Calculated properties

crystal	space group	system	observed	theory	remark	result
VMn3P4	Pm	-	-	DFT (r2SCAN)	-	formation energy from the elements -0.64 eV atom⁻¹
alpha-BaZr(PO4)2	C2/m	(201) slab	-	r2SCAN+rVV10	-	surface energy per unit area 0.92 J/m2
In4Sb3P	P-43m	-	-	hybrid DFT (HSE06)	-	calculated smallest direct gap 0.32 eV; calculated density 5.46 g/cm³; E_hull (compound itself excluded from the hull) 38 meV/atom
Mg2AgCd8	P4/mmm	(113) slab	-	DFT (r2SCAN)	-	work function Φ 4.05 eV
TiVGaC	P-3m1	-	-	DFT (r2SCAN)	-	net magnetization 0.00 μB/atom
tetragonal spinel cadmium manganite	-	(114) slab	-	DFT (r2SCAN)	-	surface energy per unit area 1.11 J/m2
Zn2V3O8	P6_3mc	-	-	hybrid DFT (HSE06)	the magnetic order is undecided	maximum magnetic moment on an individual atom 0.79 μ_B; saturation magnetisation μ_0M_s 0.25 T; energy by which FM order is favored over the best competing order 0.0 meV per magnetic atom
η-carbide Ti3NiAl2C	-	-	-	DFT (r2SCAN)	-	net magnetization 0.00 μB/atom
CuGeON	Pmc2_1	-	-	DFT (r2SCAN)	-	net magnetization 0.00 μB/atom
AgIn3As2S2	P-4m2	(001) slab	-	r2SCAN+rVV10	-	surface energy per unit area 0.37 J/m2
Heusler Au2MnAl	-	-	-	DFT (r2SCAN)	-	B0 134 GPa
FeBeB	Cmcm	-	-	DFT (r2SCAN)	-	volume per atom 8.0 A^3/atom
Ti2Mn3Si	P6_3/mmc	-	-	DFT (r2SCAN)	-	volume per atom 13.5 A^3/atom
Ti2SnO6	P-31m	-	-	r2SCAN+U+rVV10	-	shear modulus of elasticity 121 GPa; Young's modulus 308 GPa
orthorhombic triiron boride	Pnma	(011) slab	-	DFT (r2SCAN)	-	surface energy per unit area 2.60 J/m2
beta-zinc oxalate	-	-	-	hybrid DFT (HSE06)	-	calculated VBM–CBM gap 5.14 eV
Ba2Ca(PO4)2	C2/m	-	-	AFQMC on cohesion (against r2SCAN)	-	AFQMC correction to E_coh -0.07 eV atom⁻¹
Mg2ZnP2	P3m1	(0001) slab	-	DFT (r2SCAN)	-	surface energy per unit area 0.71 J/m2
Mg2NbN3	C2/c	-	-	AFQMC on cohesion (with the RPA's size correction)	-	AFQMC atomization energy per atom 5.34 eV atom⁻¹; relative correlation contribution to the cohesive energy 46 %
La2MoO6	I-42m	-	volume 14.85 Å³/atom (diffraction)	DFT (r2SCAN)	-	volume per atom 16.6 A^3/atom
Cu3Mo2O9	P-1	-	-	DFT (r2SCAN)	-	shear modulus of elasticity 25 GPa; Young's modulus 65 GPa
CoGa3	P4_2/mnm	(111) slab, NM calculation	-	DFT (r2SCAN)	-	work function Φ 4.30 eV
MnGa	R-3m	-	-	DFT (r2SCAN)	-	volume per atom 14.6 A^3/atom
calcium digermanide	P-3m1	-	-	DFT (r2SCAN)	-	B0 57 GPa
scheelite zirconium germanate	-	-	-	r2SCANh	-	formation energy from the elements -2.83 eV atom⁻¹
Ba4Mo3O10	I4/mmm	-	-	DFT (r2SCAN)	-	volume per atom 14.3 A^3/atom
CuMg2InS4	Pmn2_1	-	-	r2SCAN+rVV10	-	net magnetization 0.00 μB/atom
Cu2MnGeTe4	I-42m	-	-	r2SCAN+DMFT at 600 K with a fixed double counting	-	magnetic-ion character at the poorer band edge in DMFT, set to 0 if gapless or if a wide band determines the gap 0.00 %; DMFT lasting moment m averaged over the Mn sites 4.46 μ_B
sillenite Bi12ZrO20	-	(211) slab	-	DFT (r2SCAN)	-	surface energy per unit area 0.53 J/m2
Mn2ZnGa	I4/mmm	-	-	DFT (r2SCAN)	-	B0 89 GPa
Ca4MnO5	C2/m	double counting: following, bands: pbesol, kelvin: 600	-	PBEsol+DMFT at 600 K, paramagnetic	-	DMFT band gap in the paramagnetic phase 4.69 eV; maximum persistent local magnetic moment along one axis in the paramagnetic state (DMFT) 4.87 μ_B; largest instantaneous local magnetic moment along one axis from DMFT 4.88 μ_B
Cu7Ga	Fm-3m	-	-	DFT (r2SCAN)	-	calculated density 9.06 g/cm³; E_hull (compound itself excluded from the hull) 3 meV/atom; E_coh per atom 3.82 eV atom⁻¹; DOS at EF 0.25 per eV per atom